HfCr2N [No. 38] by r2SCAN meta-GGA (remark: doubtful) => density of states within about 0.4 eV of the Fermi energy 0.723 states/eV per atom, near-E_F spin polarization 12.68 %, maximum local spin moment 3.100 Bohr magnetons, total-energy difference E − E(ordered Cmmm) 39.47 meV atom⁻¹
CdGeTeO6 [No. 162] by HSE06+D3(BJ) => density of states within about 0.4 eV of the Fermi energy 0.498 states/eV per atom
Sc3RuCoAl3Ga [No. 6], Pm-type order, 67% pairs of dissimilar atoms by GGA-PBEsol => density of states within about 0.4 eV of the Fermi energy 0.577 states/eV per atom, total-energy difference E − E(ordered P-6) 24.33 meV atom⁻¹
Sr3TiFe2O9 [No. 123] by PBEsol+SOC => density of states within about 0.4 eV of the Fermi energy 0.207 states/eV per atom, maximum local spin moment 2.754 Bohr magnetons, maximum absolute site-resolved orbital moment m_orb 0.034 Bohr magnetons
Zr3TaSe8 [No. 10] by rVV10 => density of states within about 0.4 eV of the Fermi energy 0.327 states/eV per atom
LaMnGe [No. 59], magnetic moments in a 90° spiral by HISS => density of states within about 0.4 eV of the Fermi energy 0.349 states/eV per atom, maximum local spin moment 4.007 Bohr magnetons [observed: LaMnGe (P4/nmm): ordered moment 2.41 μB (for Mn, 280 K, neutron powder diffraction)]
Hf6Zn4InPb [I4/mmm], +2% biaxial strain in the (001) plane by GGA-PBEsol => density of states within about 0.4 eV of the Fermi energy 0.755 states/eV per atom, average in-plane stress (tensile positive) 2.395 GPa
PdPtSe4 [Pca21] by r2SCAN-L => density of states within about 0.4 eV of the Fermi energy 0.648 states/eV per atom
Mg3WPd12 [No. 123], pressure: 6 GPa by GGA-PBEsol => density of states within about 0.4 eV of the Fermi energy 0.705 states/eV per atom
Cu4S3 [No. 141] by r2SCAN meta-GGA (remark: doubtful: the average over energy may be far from the value at the Fermi level itself, and can even change the other way) => density of states within about 0.4 eV of the Fermi energy 0.411 states/eV per atom
Ta6CrOsRu4 [No. 71], pressure: 1.5 GPa by HSE06 hybrid DFT => density of states within about 0.4 eV of the Fermi energy 0.626 states/eV per atom
Ti6C5S [No. 12], pressure: 6 GPa by OFR2 => density of states within about 0.4 eV of the Fermi energy 0.296 states/eV per atom